First-principles data

C2InSnTi4 [P-6m2] / LAK / electronic DOS in a window of about ±0.4 eV centered on the Fermi energy 0.388 states/eV per atom
cotunnite hafnium oxide, silver substitutional on hafnium, 25% Ag substitution / HSE06 / calculated largest eigenvalue gap in the neighborhood of the Fermi level 2.825 eV / calculated energy gap between occupied and unoccupied states 0.000 eV [measured: undoped HfO2 (phase not stated): band gap = 5.8 eV (approximate)]
VCl3 (vanadium(III) chloride) [C2/m] / r2SCAN+D3(BJ) (remark: doubtful: this method may have relaxed the cell to another structure than the given one) / calculated band gap 0.49 eV [measured: VCl3 (R-3): band gap = 2.08 eV (film, 1 layer, 4.3 K, scanning tunnelling spectroscopy)]
(1 0 0) OsSi3Th surface [I4mm], slab thickness = 8.4 Å / MS-PBEl / work function Φ 4.00 eV
MoSe2Te2W, two-dimensional (2D) nanosheet / LDA / E_vac − E_VBM 5.23 eV
(11-20) MnO6SrTe surface [P312], slab thickness = 10.2 Å / r2SCAN+rVV10 / electron affinity 4.84 eV
Ge2Mg2Y [I4/mmm], lanthanum substitutional on yttrium, 1 in every 5 substituted / optB88-vdW (remark: doubtful: it includes the strain energy of another functional's geometry) / energy of substitution -0.63 eV
(10-11) La2Y3 surface [R-3m], slab thickness = 9.3 Å / vdW-DF2 / electronic DOS in a window of about ±0.2 eV centered on the Fermi energy 2.021 states/eV per atom
(1 0 0) HgSnTe4Tl2 surface [I-42m], slab thickness = 16.8 Å / HISS+SOC / calculated minimum vertical band gap 1.133 eV
Co4Ni3 [Immm] / PBEsol (remark: without LO-TO splitting) / highest optical phonon frequency at Γ 282 cm-1
N4Sc2SnZn [Pm], magnesium substitutional on zinc, 1 in every 4 substituted / HSE06 / calculated largest eigenvalue gap in the neighborhood of the Fermi level 2.168 eV / calculated energy gap between occupied and unoccupied states 2.168 eV
NbW, thin film exposing the (111) face, thickness ~7 Å, Mo replacing the outermost Nb atoms / HLE17 / calculated band gap 0.00 eV
Ca3CuN2O [P4/mmm] / BEEF-vdW / calculated band gap 0.00 eV
β-aluminum titanate, hafnium substitutional on titanium, 1 in every 6 substituted / PBEsol (remark: doubtful: two programs disagree under PBEsol) / energy of substitution -0.60 eV
Al11PbRu2 [P1], distant dopant pair / r²SCAN (remark: doubtful: the reference from which the result counts may be unsound) / energy of the pair relative to the two isolated defects -0.158 eV
(10-10) In3Ir2Mg3Rh surface [P-62m], slab thickness = 6.6 Å / HSE06 / electronic DOS in a window of about ±0.2 eV centered on the Fermi energy 0.323 states/eV per atom
ordered WS0.5Se1.5 [P3m1] / HSE06 / calculated largest eigenvalue gap in the neighborhood of the Fermi level 1.106 eV / calculated energy gap between occupied and unoccupied states 1.106 eV
BaCu2In [P63/mmc], (10-10) surface, 7.8 Å film / LDA / work function Φ 3.18 eV
B2NP [Amm2] / LDA / volume per atom 11.8 Å³ per atom
FeMo6Nb8Ni [Fmmm] / r²SCAN (remark: doubtful: it includes the strain energy of another functional's geometry) / E_form -0.05 eV per atom
CuInNi4 [F-43m], silver substitutional on nickel, 1 in every 16 substituted / rSCAN (remark: not the ground state; doubtful) / electronic DOS in a window of about ±0.4 eV centered on the Fermi energy 0.930 states/eV per atom
BaSrMgAs2 [Cmc21], (100) surface, 6.8 Å film / HLE16 / E_vac − E_VBM 3.84 eV
CaCu3GeO12Si3 [R-3] / GAM (remark: doubtful) / electron effective mass 4.02 m_e
(1 0 0) BaGa4 surface [I4/mmm], slab thickness = 11.3 Å / HSE06 / work function Φ 3.51 eV
Cd2Dy [P6/mmm] / BEEF-vdW / electronic DOS in a window of about ±0.2 eV centered on the Fermi energy 2.376 states/eV per atom / average vF 1.485 10⁵ m/s / near-EF spin polarization -72.79 % / maximum atom-resolved spin moment 4.438 μ_B
(1 1 0) Pb4SSe2Te surface [P4/mmm], slab thickness = 6.2 Å / r²SCAN / surface formation energy 0.11 J m⁻²
ordered Hf0.5Ti0.5Au [C2/m] / PBEsol / energy of mixing ΔE_mix (reference states: TiAu and HfAu, both in space group Pmma) -6.454 meV/atom / νH 0.383 / polycrystalline longitudinal sound velocity 3.818 km s⁻¹ / transverse wave speed cT in a polycrystalline solid 1.660 km s⁻¹ / Debye temperature from elastic constants 214.0 K
Mn3Co4Ga [I4/mmm], (100) surface, 6.0 Å film / HSEsol / net magnetization 2.26 μB/atom
In3Ga2Al2Sb7 [Cm], neutral In vacancy (site 2 of 3), 42-atom cell / TM (remark: doubtful: the moment doesn't fit the electron count, so bands are partly filled on this k-mesh) / calculated energy gap between occupied and unoccupied states 0.000 eV
S4O15I2 [P1], Se substituting for I (site 1 of 2), 16.7% Se / PBE0-1/3 (remark: doubtful) / calculated largest eigenvalue gap in the neighborhood of the Fermi level 3.719 eV
(0 0 1) Ag2Pt surface [P2/m], slab thickness = 12.3 Å / MS-B86bl (remark: doubtful: it includes the strain energy of another functional's geometry) / surface formation energy 1.17 J m⁻²
Mg5NiPRh5 [P1], distant dopant pair / AM05 / electronic DOS in a window of about ±0.4 eV centered on the Fermi energy 0.330 states/eV per atom